DFT results

tungsten molybdenum chromium nitride W2MoCrN4 [P-3m1, trigonal], uniaxial strain ε = -2% along [0001] / r2SCAN (remark: doubtful) / volume per atom 10 Å³/atom
tantalum vanadium molybdenum oxide TaVMoO8 [Cm, monoclinic], uniaxial strain ε = -1% along [001] / r2SCAN / volume per atom 13 Å³/atom
chromium lead oxide CrPbO4 [Cmmm, orthorhombic], (001) in-plane biaxial strain of -1% / PBEsol / volume per atom 12 Å³/atom [experiment: unstrained CrPbO4 (P21/c): volume = 14.62 Å³/atom (diffraction)]
Hg1 Se1 Te1 Zn1 [Pmm2, orthorhombic] / revTPSS / volume per atom 29 Å³/atom
FeSi-type PtAl, under 6 GPa pressure / SevenNet-l3i5 (machine-learned potential) / volume per atom 14 Å³/atom
O7 Te1 Zn4 [F-43m, cubic] / LDA / volume per atom 13 Å³/atom
K2NiF4-type rubidium tetrafluoromanganate(II) / PBEsol / volume per atom 17 Å³/atom
GaAl3P4 [Cm] / PBEsol / volume per atom 20 Å³/atom